DFT results

Pb3MgSe4 [P4/mmm] was studied in LDA (remark: doubtful: it includes the strain energy of another functional's geometry), where its energy of formation equals -0.64 eV per atom. Within r²SCAN, LiCd2GaSe4 [I-4] is found to have an energy of formation of -0.91 eV per atom. Experiment gives unstrained PbO (Pbcm) a volume of 19.22 Å³/atom (diffraction). Within LDA, beta-PbO [Pbcm] (-0.5% biaxial strain in the (100) plane) is found to have a volume of 18.1 Å³ per atom. Within PBEsol, ZrSnO₄ [Cmmm] is found to have a lowest optical phonon at the zone centre (negative if imaginary) of 116.8 cm⁻¹, a mean lattice thermal conductivity at 300 K of 26.41 W/(m K) and a mean lattice thermal conductivity at 300 K with a single isotope of each element of 27.09 W/(m K).